ordered W₀.₇₅Mo₀.₂₅Ge₀.₅Si₁.₅ (Pm), +1% uniaxial strain along [010] by AM05 → density of electronic states g(E) within roughly 0.4 eV on either side of the Fermi level 0.157 states/eV per atom
Cs1 H5 O8 P2 (P1̄), -1.5% biaxial strain in the (100) plane by HSE06 → computed lowest direct bandgap 7.726 eV
Pr1 Sb1 Sc1 (I4/mmm) by PET-OMat-S (machine-learned potential) → lowest ω_opt(Γ) (< 0 if imaginary) 68.81 1/cm
Al2 B3 N3 P2 (R3m) by LDA → density of electronic states g(E) within roughly 0.2 eV on either side of the Fermi level 0.130 states/eV per atom
Cu1 Fe2 Ni2 Ru1 (C2), spins parallel by BEEF-vdW → density of electronic states g(E) within roughly 0.4 eV on either side of the Fermi level 1.085 states/eV per atom, spin polarization near EF -3.84 %, highest spin moment of any atom 2.451 μB
CGe2Si5 (Pmm2) by r2SCAN → ρ 3.462 g/cm^3, mean nearest-neighbor separation 2.235 Å, unit cell dimension a 3.679 Å, length of lattice vector b 3.687 Å, c 10.53 Å, C-site bond length averaged over the 4 nearest neighbours 2.087 Å
rock salt AlP (Fm3̄m) by PBEsol → bulk modulus 109 GPa [measured: AlP (F-43m): bulk modulus = 95 GPa]
m-ZrO₂ by HSE06 → unit cell dimension a 5.153 Å, length of lattice vector b 5.202 Å, c 5.324 Å, ρ 5.816 g/cm^3, mean nearest-neighbor separation 2.083 Å, angle β between the conventional lattice vectors a and c 99.55 ° [measured: a = 5.147, b = 5.205, c = 5.319 Å (powder XRD, on the paper's own axes), density = 5.7 g/cm³ (monoclinic, given as specific gravity)]
C₇H₄BrNSe (P2₁) by MS1 (remark: doubtful) → harmonic mean of the directional hole effective masses 6.105 m_e
Ag2 Cu1 Sn3 Y3 (P6̄2m) by PBEsol → V/N 21.9 Å^3/atom
Ag3 Ga2 In1 Se6 (C2/m) by PET-OMAD-S (machine-learned potential) → formation energy per atom -0.30 eV/atom
Au5 Mn1 (Cmmm) by MACE-MPA-0 (machine-learned potential) → lowest ω_opt(Γ) (< 0 if imaginary) 60.66 1/cm
chalcopyrite AgGaS₂ by r2SCAN0 → computed band gap 3.21 eV [measured: band gap = 2.7 eV (300 K, thermal gap)]
ordered Sr₀.₅Ca₁.₅CoAgN (Fmmm) by HSE06 (remark: doubtful) → density of electronic states g(E) within roughly 0.2 eV on either side of the Fermi level 0.413 states/eV per atom
Pt2NiIrAl6 (P3m1) by MACE-MPA-0 (machine-learned potential) → formation energy per atom -0.85 eV/atom
CuAu-I ordered InGaAs2 (P-4m2) by GW (G0W0@HSE06) → E_onset (α = 10 μm⁻¹) 2.287 eV, spectral reflectance at 589 nm 33.70 %, real part of the complex refractive index at 589 nm 3.738, absorption index k at 589 nm 0.322, real part of the complex refractive index at 193 nm 1.899, absorption index k at 193 nm 2.607
Ga7AlN4P4 (P3m1), +2.25% shear strain between [0001] and [11-20] by r2SCAN → ΔE vs. the undeformed cell 1.397 meV per atom, shear stress σs 1.271 GPa
N7 Nb4 Ti3 (R3̄m), at 1.5 GPa by PBEsol → density of electronic states g(E) within roughly 0.4 eV on either side of the Fermi level 0.439 states/eV per atom
Ge2 N1 Sc4 (I4/mmm) by MVS → density of electronic states g(E) within roughly 0.2 eV on either side of the Fermi level 0.805 states/eV per atom
W4Ni (I4/m), -3% biaxial strain in the (001) plane by OFR2 → density of electronic states g(E) within roughly 0.2 eV on either side of the Fermi level 0.782 states/eV per atom
Al2 Ge1 La2 Pb3 (P3m1) by LDA → density of electronic states g(E) within roughly 0.2 eV on either side of the Fermi level 0.553 states/eV per atom
Ca1 Ge4 La1 Mn4 (P4/mmm) by HSE06 (remark: doubtful) → formation energy per atom -0.52 eV/atom
Sc3In3WO12 (R3) by PBEsol (remark: doubtful) → conduction-band effective mass 2.70 m_e
Ca4Rh2Au2CN (I4/mmm), on the lattice of Sr4Rh2Au2CN by WC → density of electronic states g(E) within roughly 0.2 eV on either side of the Fermi level 0.304 states/eV per atom